{"formula": "Sr5MgS6", "sg": "C2/m", "xc": "M06", "calculated minimum vertical band gap [eV]": 4.866}
{"formula": "wurtzite ZnTe", "sg": "P63mc", "case": "+2.4% biaxial strain in the (0001) plane", "xc": "r2SCAN0", "calculated minimum vertical band gap [eV]": 2.983, "expt.": "ZnTe (P63mc): band gap = 2.3 eV (nanostructure, micro-photoluminescence of single nanowires at room temperature)"}
{"formula": "Rb2SnCd2Te4", "sg": "C2/m", "case": "fixed Rb2SnZn2Te4 cell", "xc": "hybrid DFT (HSE06)", "calculated minimum vertical band gap [eV]": 1.675}
{"formula": "Pb2LaNbO6", "sg": "I4/m", "xc": "MN12-SX", "calculated minimum vertical band gap [eV]": 3.114}
{"formula": "thortveitite-type scandium disilicate", "case": "+1% strain applied along the [001] axis", "xc": "mTASK", "calculated minimum vertical band gap [eV]": 6.321}
{"formula": "NaYIn2Br6", "sg": "R3", "case": "[0001], [11-20] shear strain component = +3.6%", "xc": "DFT-LDA", "calculated minimum vertical band gap [eV]": 3.248}
{"formula": "SrCaMgS3", "sg": "C2/c", "xc": "M08-HX", "calculated minimum vertical band gap [eV]": 6.144}
{"formula": "Al4GaNPAs3", "sg": "Cm", "xc": "hybrid DFT (HSE06)", "calculated minimum vertical band gap [eV]": 1.244}
{"formula": "LiH (lithium hydride)", "sg": "R3m", "case": "(0001) biaxial strain, ε∥ = -4.5%, ε⊥ = 0", "xc": "DFT (r2SCAN)", "calculated minimum vertical band gap [eV]": 3.924}
{"formula": "ZnS (zinc sulphide)", "sg": "P3m1", "case": "(10-10) in-plane biaxial strain of -0.5%", "xc": "DD-r2SCANH", "calculated minimum vertical band gap [eV]": 3.927, "expt.": "unstrained ZnS (β, F-43m): band gap = 3.66 eV"}
{"formula": "HgAsP", "sg": "P3m1", "xc": "hybrid DFT (HSE06)", "remark": "doubtful: the gap is so narrow that the bands may be crossed or inverted", "calculated minimum vertical band gap [eV]": 1.144}
{"formula": "GaAl5P5As", "sg": "Cm", "case": "(001) in-plane biaxial strain of +2%", "xc": "HISS", "calculated minimum vertical band gap [eV]": 2.822}
{"formula": "InGaB3As5", "sg": "Cm", "xc": "hybrid DFT (HSE06)", "calculated minimum vertical band gap [eV]": 0.913}
{"formula": "rock-salt rubidium chloride", "sg": "Fm-3m", "xc": "DD-RSH-CAM", "calculated minimum vertical band gap [eV]": 8.697, "expt.": "band gap = 8.2 eV (rocksalt, 80 K, direct, Γ15(3/2)-Γ1 interband threshold, optical absorption)"}
{"formula": "Sr2CdP2", "sg": "P3m1", "xc": "hybrid DFT (HSE06)", "calculated minimum vertical band gap [eV]": 0.814}
{"formula": "SiAsH", "sg": "P3m1", "case": "fixed SiPH cell", "xc": "HSE06+D3(BJ)", "calculated minimum vertical band gap [eV]": 4.148}
{"formula": "MgIn2O4 (magnesium indium oxide)", "sg": "Cmcm", "xc": "hybrid DFT (HSE06)", "calculated minimum vertical band gap [eV]": 3.143}
{"formula": "Ag2GaBO4", "sg": "I-4", "case": "+1.5% biaxial strain in the (001) plane, other dimensions held", "xc": "N12-SX", "calculated minimum vertical band gap [eV]": 2.305, "strain energy per atom [meV/atom]": 4.343, "average of the two in-plane principal stresses (tension taken as positive) [GPa]": 4.519}
{"formula": "Ba4Te3Se", "sg": "Pm-3m", "xc": "optB86b-vdW", "calculated minimum vertical band gap [eV]": 1.628}
{"formula": "LaGeN2F", "sg": "Cmcm", "case": "-0.8% strain applied along the [100] axis", "xc": "DFT-LDA", "calculated minimum vertical band gap [eV]": 1.425}
{"formula": "Ba4PbO5", "sg": "I4", "xc": "HISS+SOC", "calculated minimum vertical band gap [eV]": 4.179}
{"formula": "AlN (aluminum nitride)", "sg": "P42/mnm", "case": "+3% strain applied along the [110] axis", "xc": "DFT (PBEsol)", "calculated minimum vertical band gap [eV]": 3.648, "expt.": "AlN (F-43m): smallest direct gap = 5.93 eV (film, spectroscopic ellipsometry)"}
{"formula": "Mg2Cd3Te5", "sg": "R3m", "case": "(10-10) in-plane biaxial strain of -2%", "xc": "hybrid DFT (HSE06)", "calculated minimum vertical band gap [eV]": 1.966, "strain energy per atom [meV/atom]": 5.253, "average of the two in-plane principal stresses (tension taken as positive) [GPa]": -1.216, "expt.": "Cd0.6Mg0.4Te (alloy, F-43m): band gap = 2.35 eV (film, 5 K)"}
{"formula": "K4PdP2S8", "sg": "P-1", "xc": "DFT (PBEsol)", "calculated minimum vertical band gap [eV]": 1.692}